| formula | space group | system | experiment | theory | remark | result |
|---|---|---|---|---|---|---|
| K2MnPI | Ima2 | - | - | DFT-HSE06 | not the ground state | calculated largest energy gap near the Fermi level 1.516 eV; calculated HOMO-LUMO gap 1.516 eV; largest local spin magnetic moment μ_spin 4.237 Bohr magnetons |
| rocksalt AgCl | Fm-3m | neutral interstitial Ag, 32 atoms per supercell | undoped AgCl (Fm-3m): band gap 3.2 eV (indirect) | RPBE | - | calculated largest energy gap near the Fermi level 1.019 eV; calculated HOMO-LUMO gap 0.000 eV |
| Sc3YAl2N6 | C2 | substitutional Sn on the Al site (6-fold site), 1 out of 6 | - | optB88-vdW | - | calculated largest energy gap near the Fermi level 0.933 eV; calculated HOMO-LUMO gap 0.000 eV |
| TiSn2S4Se2 | P3m1 | - | - | r2SCAN+D3(BJ) | - | calculated largest energy gap near the Fermi level 0.442 eV; calculated HOMO-LUMO gap 0.442 eV |
| InPS4 | C2 | (100) biaxial strain, ε_∥ = +0.75% | unstrained InPS4 (I-4): band gap 3.44 eV | HSE06@PBE | - | calculated largest energy gap near the Fermi level 3.337 eV; calculated HOMO-LUMO gap 3.337 eV |
| ordered Si0.25Ge0.75 | P-4m2 | substitutional P on the Si site, 1 out of 8 | - | DFT-PBEsol | - | calculated largest energy gap near the Fermi level 0.251 eV; calculated HOMO-LUMO gap 0.000 eV |
| YNbO4 | P21 | Hf substituting for Y, 1 in 4 | undoped YNbO4 (C2/c): optical gap 4.4 eV (luminescence excitation spectrum) | DFT-PBE | doubtful: the moment doesn't fit the electron count, so bands are partly filled on this k-mesh | calculated largest energy gap near the Fermi level 2.487 eV; calculated HOMO-LUMO gap 0.000 eV |
| tetragonal spinel LiZnNbO4 | - | substitutional Zr on the Nb site, 1 out of 4 | - | DFT (LDA) | - | calculated largest energy gap near the Fermi level 2.988 eV; calculated HOMO-LUMO gap 0.000 eV |
| ordered CdSe0.5Te0.5 | R3m | substitutional Sb on the Cd site (next to 3 Se and 1 Te), 1 out of 14 | - | DFT-PBE | - | calculated largest energy gap near the Fermi level 0.827 eV; calculated HOMO-LUMO gap 0.000 eV |
| Al2InGaO6 | R3 | - | - | r2SCAN0 | - | calculated largest energy gap near the Fermi level 6.105 eV; calculated HOMO-LUMO gap 6.105 eV |
| W3MoSSe7 | P3m1 | neutral vacant Se site (site 7 of 7), 36 atoms per supercell | - | HSE06@PBE | - | calculated largest energy gap near the Fermi level 1.125 eV; calculated HOMO-LUMO gap 1.125 eV |
| GaAl5As4Sb2 | P1 | - | - | SCAN | - | calculated largest energy gap near the Fermi level 0.996 eV; calculated HOMO-LUMO gap 0.996 eV |
| AlGa3PAs2Sb | P1 | - | - | DFT-PBEsol | - | calculated largest energy gap near the Fermi level 0.393 eV; calculated HOMO-LUMO gap 0.393 eV |
| Cd2ZnS3 | P3m1 | - | - | DFT-PBE | - | calculated largest energy gap near the Fermi level 1.166 eV; calculated HOMO-LUMO gap 1.166 eV |
| LiGe2N3 | Cmc21 | Sb substituting for Ge, 1 in 12 | undoped LiGe2N3 (Cmc21): band gap 4.16 eV | HSE06+D3(BJ) | - | calculated largest energy gap near the Fermi level 2.263 eV; calculated HOMO-LUMO gap 0.917 eV; net spin magnetic moment per cell 0.996 Bohr magnetons; largest local spin magnetic moment μ_spin 0.229 Bohr magnetons |
| W2S3Se | P-3m1 | - | - | r2SCAN+D3(BJ) | - | calculated largest energy gap near the Fermi level 0.943 eV; calculated HOMO-LUMO gap 0.943 eV |
| Zn2Sn3O8 | P63mc | neutral vacant Sn site, 26 atoms per supercell | - | DFT-PBEsol | - | calculated largest energy gap near the Fermi level 0.705 eV; calculated HOMO-LUMO gap 0.000 eV |
| Cu2InGaO4 | P-3m1 | - | - | DFT-PBEsol | - | calculated largest energy gap near the Fermi level 0.460 eV; calculated HOMO-LUMO gap 0.460 eV |
| ordered Ge0.25Si0.75O2 | P2/m | substitutional N on the O site (site 4 of 4), doped with 12.5% nitrogen | - | PBE+D2 | - | calculated largest energy gap near the Fermi level 1.841 eV; calculated HOMO-LUMO gap 0.527 eV |
| MoTe4Br | P-1 | substitutional Cl on the Te site (site 3 of 4), 1 out of 16 | - | r2SCAN+rVV10 | doubtful | calculated largest energy gap near the Fermi level 0.490 eV |
| Sc2InGaO6 | R3 | - | - | DFT-HSE06 | - | calculated largest energy gap near the Fermi level 5.003 eV; calculated HOMO-LUMO gap 5.003 eV |
| wurtzite MgS | P63mc | substitutional As on the S site, doped with 2.78% arsenic | - | vdW-DF-cx | - | calculated largest energy gap near the Fermi level 2.403 eV; calculated HOMO-LUMO gap 0.201 eV |
| Ge5Si7 | Cm | - | - | DFT-PBE | - | calculated largest energy gap near the Fermi level 0.568 eV; calculated HOMO-LUMO gap 0.568 eV |
| CuTaS3 | Pnma | - | optical gap 1.0 eV (roughly, at an unstated temperature, by diffuse reflectance, on a powder) | DFT-PBEsol | - | calculated largest energy gap near the Fermi level 0.333 eV; calculated HOMO-LUMO gap 0.333 eV |